[r2SCAN+D3(BJ)-ATM] Au₃SF₂ in No. 71, under uniaxial strain of +1.6% in the [100] direction: cell volume per atom = 16.8 Å³/atom
[DFT (PBEsol)] CdPb2SeTe2 in I-4m2, on the lattice of CdHg2SeTe2 (remark: without LO-TO splitting): top zone-centre optical mode = 201 1/cm
[DFT (PBEsol)] Cu3AsS4 in P-43m, +0.8% biaxial strain in the (001) plane: cell volume per atom = 18.0 Å³/atom [experiment: unstrained Cu3AsS4 (Pmn21): volume = 18.37 Å³/atom (diffraction)]
[r2SCAN meta-GGA] Cs₂LiGaF₆ in No. 225: enthalpy of formation = -3.03 eV per atom
[r2SCAN+D4] In₂Ga₂SSe₃ in No. 6, under biaxial strain of -2% in the (001) plane: cell volume per atom = 25.7 Å³/atom
[HSE06+D3(BJ)] ordered VSe₀.₇₅S₁.₂₅ in No. 8: calculated bandgap = 0.00 eV
[DFT-LDA] ordered Mg₀.₄Cd₀.₆Se in No. 119: cell volume per atom = 26.3 Å³/atom
[HSE06 hybrid DFT] La₂InSn in No. 123: calculated bandgap = 0.00 eV
[DFT (PBEsol)] Zn2Sb2O7 in C2/m: cell volume per atom = 14.3 Å³/atom
[r2SCAN meta-GGA] SrZrO3 in Pnma, +2% biaxial strain in the (001) plane: distance from O to its farthest first-shell neighbor = 2.132 Å, perpendicular strain ε⊥ along the (001) normal = -1.589 %
[GW (G0W0@r2SCAN)] AlSiCN in No. 156: calculated minimum vertical band gap = 5.859 eV
[BEEF-vdW] PtPdAgGa in No. 35: calculated bandgap = 0.00 eV
[r2SCAN meta-GGA] PdRuF₆ in No. 148: cell volume per atom = 13.0 Å³/atom
[r2SCAN meta-GGA] Na₃Hg₂In₃Te₈ in No. 81 (remark: without LO-TO splitting): top zone-centre optical mode = 181 1/cm
[DFT (PBEsol)] DyYTi₄Co₄ in No. 65: D(E) averaged from about 0.4 eV below to about 0.4 eV above EF = 1.312 states/eV per atom, spin polarization near EF = -35.57 %, largest atomic spin magnetic moment = 4.783 μ_B, enthalpy of mixing ΔH_mix from the I4/mmm end members YTi₂Co₂ and DyTi₂Co₂ = 0.061 meV atom⁻¹
[rev-vdW-DF2] Mg₂HgZn₂S₅ in No. 119, under 1.5 GPa: calculated bandgap = 1.39 eV
[DFT-LDA] ScVO₄ in No. 13: enthalpy of formation = -3.23 eV per atom
[r2SCAN-L] TiAl2Si2 in P-3m1, on the lattice of ScAl2Si2: calculated bandgap = 0.00 eV
[GFN1-xTB (tight binding)] WZ InAs, under uniaxial strain of +1.6% in the [0001] direction: E(ε) − E(0) = 1.495 meV atom⁻¹, stress along the uniaxial loading direction (positive for tension) = 1.078 GPa
[DFT-LDA] Mg₂CdZnTe₄ in No. 8, under uniaxial strain of -0.75% in the [010] direction: calculated minimum vertical band gap = 1.178 eV
[HSE06 hybrid DFT] Sr₂MnPbTe₄ in No. 10, cell parameters taken from Sr₂CaPbTe₄: calculated bandgap = 2.05 eV
[HSE06 hybrid DFT] HfIr3 in Pm-3m: lowest zone-center optical phonon frequency (negative if imaginary) = 140.7 1/cm
[HSE06 hybrid DFT] Sc₄InN₂S in No. 187: D(E) averaged from about 0.2 eV below to about 0.2 eV above EF = 0.353 states/eV per atom
[MACE-MPA-0 (machine-learned potential)] CaIrRhO₆ in No. 149 (remark: without LO-TO splitting): top zone-centre optical mode = 596 1/cm
[HSE12] Y₃Sb₂Te in No. 164: D(E) averaged from about 0.2 eV below to about 0.2 eV above EF = 0.260 states/eV per atom
[r2SCAN meta-GGA] YAg₂Ga₂ in No. 139: lattice constant a = 4.267 Å, c lattice constant = 10.74 Å, density ρ = 7.546 g/cm³, mean nearest-neighbor separation = 2.645 Å
[DFT-LDA] ReAlPb in P4/nmm (remark: doubtful: it includes the strain energy of another functional's geometry): enthalpy of formation = 0.27 eV per atom
[r2SCAN+D3(BJ)] Eu2GaAl in R3m (remark: doubtful: it relaxed to a cell whose proportions differ from the given one's by over 8%): enthalpy of formation = -0.40 eV per atom
[TASK] Cu₂ZnHfS₄ in No. 121 (remark: doubtful): electron effective mass m* = 0.70 m_0
[r2SCAN meta-GGA] TiNbSn₂As₂ in No. 99: lowest zone-center optical phonon frequency (negative if imaginary) = 45.48 1/cm
[r2SCAN meta-GGA] rock-salt MgSe in Fm-3m: energy relative to the NiAs-type phase = -11.44 meV atom⁻¹
[SevenNet-0+D3(BJ) (machine-learned potential)] ScBiSb₂Se₂Te₄ in No. 6: bulk elastic modulus = 36 GPa